Experimentally, unstrained SiV3 (Pm-3n) has a volume of 13.24 Å³/atom (diffraction). Calculations on A15 SiV3 [Pm-3n] (uniaxial [110] strain of -3%) with r²SCAN+D3(BJ)-ATM yield a cell volume per atom of 12.6 Å3/atom.
With HSE06, we obtain for GaSSe2TeYZn [P1] a calculated band gap of 2.13 eV.
Calculations on Cr3N [P6322] (-4.5% biaxial strain in the (0001) plane, other dimensions held) with PBEsol (remark: without LO-TO splitting) yield a highest Γ-point phonon frequency of 821 cm⁻¹.
With r²SCAN+SOC, we obtain for Ir5Pt [Cmmm] (under biaxial strain of +1% in the (001) plane) a calculated band gap of 0.00 eV.
With vdW-DF-cx, we obtain for WSe3 [Pm-3m] (+2.4% biaxial strain in the (001) plane) (remark: doubtful) a strain-induced change in total energy of 16.26 meV per atom.
Calculations on HfO8Pb6 [Fm-3m] with r²SCAN+rVV10 yield a formation energy per atom of -1.58 eV per atom.
With r²SCAN+D3(BJ)-ATM, we obtain for SiSe2 [P6322] (remark: doubtful) an ε∞ (isotropic average) of 6.555 and a zero-frequency electronic refractive index (directional average) of 2.560.
With r²SCAN+D3(BJ), we obtain for FrCsKLaI6 [F-43m] a formation energy per atom of -1.96 eV per atom.
With HISS, we obtain for Cd3Hg2SSe4 [R3m] a calculated min. direct gap of 0.930 eV.
With r2SCAN, we obtain for Al3SnZn2 [P4/mmm] a ρ_calc of 5.229 g/cm3, an average nearest-neighbor distance of 2.787 Å and an Al-site bond distance averaged over the first neighbor shell of 2.753 Å.
Calculations on Ir2Nb3V3 [R32] with r2SCAN yield a ρ_calc of 11.06 g/cm3, an average nearest-neighbor distance of 2.546 Å, an a-axis length of 7.020 Å, a c-axis lattice parameter of 8.614 Å, an average distance d_avg from Nb to the 14 nearest atoms of 2.892 Å and an average distance d_avg from V to the 14 nearest atoms of 2.880 Å.
Calculations on RbCa2Cl5 [Immm] (at 3 GPa) with SCAN+rVV10 yield a calculated band gap of 5.01 eV.